Computed values

Task: estimate the DFT-LDA result for ThCr2Si2-type LaPd₂As₂ (remark: without LO-TO splitting).
Answer: ω_max(Γ) 245 cm⁻¹

Q: What does r2SCAN meta-GGA give for TlYS₂ (R3̄m) (remark: without LO-TO splitting)?
A: The ω_max(Γ) is 271 cm⁻¹.

Task: estimate the MACE-MPA-0 (machine-learned potential) result for ThGa₂ (I4₁/amd) ((001) biaxial strain, ε_∥ = +1.6%, ε_⊥ = 0) (remark: without LO-TO splitting).
Answer: ω_max(Γ) 245 cm⁻¹

Q: What does DFT (PBEsol) give for RuCuAl₂ (P4/mmm) (-3% isotropic strain within the (100) plane) (remark: without LO-TO splitting)?
A: The ω_max(Γ) is 455 cm⁻¹.

Q: What does DFT (PBE) give for elpasolite Cs₂NaYBr₆ (Fm3̄m) (remark: without LO-TO splitting)?
A: The ω_max(Γ) is 197 cm⁻¹.

Q: What does PBE+D3(BJ) give for AlAs (uniaxially strained by +3% along [001]) (remark: without LO-TO splitting)?
A: The ω_max(Γ) is 357 cm⁻¹.
In the lab, unstrained AlAs (zinc blende, F-43m) shows a highest zone-centre phonon of 363 cm⁻¹ (Raman).

Q: What does rigid-ion Morse (force field) give for a free-standing 2D crystal of NiO (both in-plane lattice constants changed by -1%) (remark: without LO-TO splitting)?
A: The ω_max(Γ) is 549 cm⁻¹.

Task: estimate the DFT (PBEsol) result for GeSi₂ (Imma) (at a pressure of 1.5 GPa) (remark: without LO-TO splitting).
Answer: ω_max(Γ) 505 cm⁻¹

Task: estimate the DFT (PBE) result for hcp Cu (P63/mmc) (+2.4% biaxial strain in the (11-20) plane) (remark: without LO-TO splitting).
Answer: ω_max(Γ) 244 cm⁻¹

Task: estimate the PET-OMAD-S (machine-learned potential) result for Mg₂GeSiN₄ (Pc) (remark: without LO-TO splitting).
Answer: ω_max(Γ) 861 cm⁻¹

Task: estimate the MACE-MPA-0 (machine-learned potential) result for Mg₆SeTe₅ (Cmmm) (+0.8% isotropic strain within the (001) plane) (remark: without LO-TO splitting).
Answer: ω_max(Γ) 172 cm⁻¹

Task: estimate the DFT-LDA result for delafossite AuAlO₂ (R3̄m) (remark: without LO-TO splitting).
Answer: ω_max(Γ) 718 cm⁻¹

Task: estimate the MACE-MPA-0 (machine-learned potential) result for Ta₃VO₁₀ (Pm) (remark: without LO-TO splitting).
Answer: ω_max(Γ) 900 cm⁻¹

Task: estimate the DFT (PBE) result for PtPdSi (F4̄3m) (remark: without LO-TO splitting).
Answer: ω_max(Γ) 314 cm⁻¹

Task: estimate the PET-OMAD-S (machine-learned potential) result for Ga₂AlPAs₂ (I4̄m2) (remark: without LO-TO splitting).
Answer: ω_max(Γ) 377 cm⁻¹

Q: What does DFT (PBE) give for RbYOTe (Pmm2) (-2.25% isotropic strain within the (001) plane) (remark: without LO-TO splitting)?
A: The ω_max(Γ) is 386 cm⁻¹.